crystal; symmetry; system; measured; functional; remark; result
GaAl₄N₅; Imm2; -; -; r2SCAN+D3(BJ); -; calculated bandgap energy 3.82 eV
Mg₂AsI; R3m; -; -; PBE; without LO-TO splitting; ω_max(Γ) 338 cm⁻¹
Co₂IrPd₂Si₅; P4mm; under an applied pressure of 6 GPa; -; PBEsol; -; mean atomic volume 12.0 Å³ per atom
TaNb2CuAl7; Cm; -; -; PBEsol; -; ⟨d⟩ from the Nb site to its 12 NNs 2.809 Å
Zn₂SeTe; P3m1; +0.75% (11-20) biaxial strain; -; LDA; without LO-TO splitting; ω_max(Γ) 218 cm⁻¹
InAl₃N₄; P3m1; under an applied pressure of 2 GPa; -; GW (G0W0 from PBE); -; calculated direct gap Eg,dir 2.624 eV
PtCu₂Al; C2/m; +1% axial strain in the [100] direction; -; PBEsol; -; "mean density of states in a window of roughly ±0.2 eV centred on EF 0.300 states/eV per atom; mean carrier speed at the Fermi energy 8.379 10⁵ m/s"
GeSi₃; P3m1; -2% (10-10) biaxial strain; -; SevenNet-0 (machine-learned potential); -; "E(ε) − E(0) 8.010 meV atom⁻¹; avg. in-plane stress (+ = tension) -3.066 GPa"
Ge9Si2C5; Pm; -; -; PBEsol; -; mean atomic volume 16.5 Å³ per atom
YNbCoAu; Amm2; -; -; SevenNet-l3i5 (machine-learned potential); without LO-TO splitting; ω_max(Γ) 201 cm⁻¹
CrMoAl₈; C2/m; -; -; RPBE; -; magnetization M 0.08 Bohr magnetons per atom
H₂CdSnO₄; Pm; -; -; MACE-MPA-0 (machine-learned potential); -; mean atomic volume 10.6 Å³ per atom
Mg4Hg3O7; R-3m; -; -; r²SCAN; -; mean atomic volume 11.4 Å³ per atom
CdZnSSe; P3m1; +2.4% uniaxial strain along [0001]; -; LDA; without LO-TO splitting; ω_max(Γ) 274 cm⁻¹
YInSi₂O₇; C2; -; -; PET-OMat-S (machine-learned potential); -; mean atomic volume 12.8 Å³ per atom
ZrMoC₂; R-3m; -; -; PBE; -; mean atomic volume 11.5 Å³ per atom
6H-SiC; P6₃mc; -2.4% (11-20) biaxial strain; unstrained SiC (6-layer polytype, P63mc): volume = 10.36 Å³/atom (diffraction); PET-OMat-S (machine-learned potential); -; mean atomic volume 10.1 Å³ per atom
NaCdSb; Pnma; +1.6% biaxial strain in the (001) plane, other dimensions held; -; PBEsol; -; "nearest-neighbor distance averaged over all atoms 2.999 Å; minimum first-shell distance around Cd 2.876 Å; maximum first-shell Cd–neighbour separation r_max 2.979 Å"
GaAlSb2; P-4m2; -1% biaxial strain in the (001) plane; -; PBE; -; "unit-cell parameter a 4.363 Å; length of lattice vector c 6.262 Å; density 4.740 g/cm3; nearest-neighbor distance averaged over all atoms 2.684 Å; minimum first-shell distance around Al 2.686 Å; maximum first-shell Al–neighbour separation r_max 2.686 Å"
ZrWMoC₂; R3m; -; -; PBE; -; "density 10.12 g/cm3; nearest-neighbor distance averaged over all atoms 2.162 Å; unit-cell parameter a 3.181 Å; length of lattice vector c 22.19 Å; ⟨d⟩ from the Zr site to its 3 NNs 2.265 Å"
ZnCd₃S₄; P1; -; -; AM05; -; calculated bandgap energy 1.45 eV
W₂Mo₂SeTe₇; P3m1; -1% (0001) biaxial strain; -; rev-vdW-DF2; -; mean atomic volume 24.4 Å³ per atom
Sr₂ZrSnO₆; P4/m; +0.5% (110) biaxial strain; -; PBEsol; -; electron band mass 0.44 m_0
InGa2Al2N5; R3m; -; -; PBEsol; -; "unit-cell parameter a 3.208 Å; length of lattice vector c 39.67 Å; density 5.330 g/cm3; nearest-neighbor distance averaged over all atoms 1.932 Å"
Zr₂TiN₃; P-3m1; -; -; rev-vdW-DF2; -; E_form -1.99 eV/atom
YTi₄Cu₃O₁₂; Im-3; +1.6% axial strain in the [111] direction; -; CHGNet 0.3.0 (machine-learned potential); -; "E(ε) − E(0) 1.332 meV atom⁻¹; uniaxial stress (tension positive) 2.596 GPa"
karrooite (MgTi₂O₅); -; +2% (100) biaxial strain, out-of-plane dimension fixed; -; r²SCAN; -; "nearest-neighbor distance averaged over all atoms 1.909 Å; minimum first-shell distance around O 1.824 Å; maximum first-shell O–neighbour separation r_max 2.244 Å"
In₅NAs₄; R3m; under +6.75% shear between [0001] and [1-100]; -; LAK; -; mean density of states in a window of roughly ±0.2 eV centred on EF 0.055 states/eV per atom
SnGeBi₄Te₈; -; 2D slab; -; r²SCAN; -; electron band mass 0.11 m_0
SnTiSi2O8; I-4m2; -; -; SevenNet-l3i5 (machine-learned potential); -; mean atomic volume 10.5 Å³ per atom
Co₃RuGeSi₃; R3; -; -; PBEsol; -; magnetization M 0.12 Bohr magnetons per atom
NiAgCu₂; I-4m2; -2.4% axial strain in the [110] direction; -; PBEsol; -; mean atomic volume 12.3 Å³ per atom